First-principles data

Crystal	Space group	System	Functional	Remark	Result	measured
SrTlO6I	P312, trigonal	uniaxially strained by -3% along [1-100]	GGA-PBEsol	-	V/N 15.2 Å^3/atom	-
ZrTi7Au2Ag2	I4mm, tetragonal	(001) in-plane biaxial strain of +2.25%, no out-of-plane cell relaxation	EAM (force field)	doubtful: it relaxed to a cell whose proportions differ from the given one's by over 8%	strain energy Es 11.90 meV/atom; average in-plane stress (tensile positive) 4.376 GPa	-
NiAg2CuAl4	P3m1, trigonal	-	GGA-PBEsol	-	enthalpy of formation -0.22 eV atom⁻¹	-
lithium niobate-type TiFeO3	-	-	optB88-vdW	-	magnetization M 0.80 μB per atom	-
beta-Mn2V2O7	C2/m	-2.4% biaxial strain in the (001) plane	PBEsol+U	-	V/N 12.3 Å^3/atom	unstrained Mn2V2O7 (C2/m): volume 12.85 Å³/atom (diffraction)
LiP3O8	C2/m, monoclinic	-	GGA-PBEsol	-	V/N 11.5 Å^3/atom	-
NiGaSn2O6	R3, rhombohedral	-	AM05	-	theoretical bandgap 0.00 eV	-
Cu4GeSb3	Pm-3m, cubic	-	GGA-PBEsol	-	density ρ 7.862 g/cm³; average nearest-neighbour interatomic distance 2.634 Å; length of lattice vector a 5.268 Å; mean distance between the copper site and the 6 closest atoms 2.634 Å	-
Co5Ge3	Cmmm, orthorhombic	(010)-plane biaxial strain: -1.2%	GAM	-	magnetization M 0.17 μB per atom	-
IrRh6In	P4/mmm, tetragonal	uniaxially strained by -1.5% along [001]	PET-OMAD-S (machine-learned potential)	-	strain energy Es 2.659 meV/atom; stress along the uniaxial loading direction (positive for tension) -3.965 GPa	-
beta-mercury sulfide	-	-	rSCAN	-	theoretical bandgap 0.00 eV	HgS (F-43m): optical gap 0.54 eV (film, absorption edge from transmission and reflection)
CoSc2O	R-3m, rhombohedral	uniaxially strained by -1% along [0001]	HSE06	-	DOS within ~0.2 eV of EF 0.464 states/eV per atom; mean Fermi speed 4.455 10⁵ m/s; strain energy Es 1.062 meV/atom; stress along the uniaxial loading direction (positive for tension) -2.175 GPa	-
CrAlF6	P4/mmm, tetragonal	UUD spin structure	GGA-PBEsol	-	largest single-site spin moment (m_max) 2.282 μ_B; magnetic energy difference ΔE vs. the FM-start calculation -39.71 meV per Cr atom	-
pyrite-type SnO2	Pa-3	-	HSE06	-	V/N 11.0 Å^3/atom	SnO2 (P42/mnm): volume 11.91 Å³/atom (diffraction)
K2TeI2Br2	Fmmm, orthorhombic	-	r²SCAN	-	V/N 39.5 Å^3/atom	-
ruthenium tetroxide	C2/c, monoclinic	-	LDA	-	theoretical bandgap 2.64 eV	-